Computed values

## SnRbCsO2 (No. 11)
HSE06 results
calculated direct band gap: 2.55 eV

## NaCsS (No. 129)
r2SCAN+rVV10 results
calculated direct band gap: 3.07 eV

## sodium amide (No. 15)
HSE06 results
calculated direct band gap: 3.89 eV

## GaNaSi2N4 (No. 82)
HSE06 results
calculated direct band gap: 4.67 eV

## cubic yttrium oxyfluoride (No. 216)
HSE06 results
calculated direct band gap: 7.58 eV
calculated density: 5.30 g/cm^3
measured: YOF (R-3m): band gap 7.2 eV (powder); YOF (rhombohedral, R-3m): density 5.23 g/cm³ (powder, X-ray density, X-ray diffraction)

## Ba3H2TeI2 (I4mm)
HSE06 results
calculated direct band gap: 2.44 eV

## BaPbW2O8 (P2)
r2SCAN results
calculated direct band gap: 3.37 eV

## ZrIBr (P21/m)
r2SCAN+rVV10 results
calculated direct band gap: 0.37 eV

## elpasolite cesium sodium indium chloride
HSE06 results
calculated direct band gap: 4.57 eV
measured: optical gap 4.9 eV (powder, UV-vis absorption)

## Ca2SnS4 (Cmmm)
HSE06 results
calculated direct band gap: 2.06 eV

## AlSr3HO4 (No. 140)
HSE06 results
calculated direct band gap: 6.06 eV

## AgCsBr2 (No. 63)
HSE06 results
calculated direct band gap: 3.78 eV

## gallium germanium telluride (No. 164)
HSE06 results
calculated direct band gap: 1.26 eV

## NbCaAsSe (No. 186)
HSE06 results
calculated direct band gap: 1.22 eV
calculated density: 5.67 g/cm^3
energy relative to the most stable decomposition products: 376 meV atom⁻¹

## SrSb2O6 (C2/m)
HSE06 results
calculated direct band gap: 4.01 eV
calculated density: 5.25 g/cm^3
energy relative to the most stable decomposition products: 137 meV atom⁻¹

## hexagonal lithium antimonide (No. 194)
r2SCAN results
calculated direct band gap: 2.32 eV
measured: Li3Sb (Fm-3m): smallest direct gap 3.1 eV (film, optical)

## Ti2Zn3CdO8 (No. 5)
HSE06 results
calculated direct band gap: 3.87 eV

## Ni2CsSe3 (No. 166)
HSE06 results
calculated direct band gap: 1.07 eV

## K2TeI2Cl4 (No. 12)
HSE06 results
calculated direct band gap: 2.74 eV

## Au2KP (No. 129)
HSE06 results
calculated direct band gap: 0.62 eV

## CsBi2ClF6 (C2/m)
HSE06 results
calculated direct band gap: 5.96 eV

## InCaBr3 (No. 63)
r2SCAN+rVV10 results
calculated direct band gap: 3.54 eV

## AgY2LiS4 (No. 10)
HSE06 results
calculated direct band gap: 3.09 eV

## CoLi3F5 (No. 4)
HSE06 results
calculated direct band gap: 5.12 eV
calculated density: 3.41 g/cm^3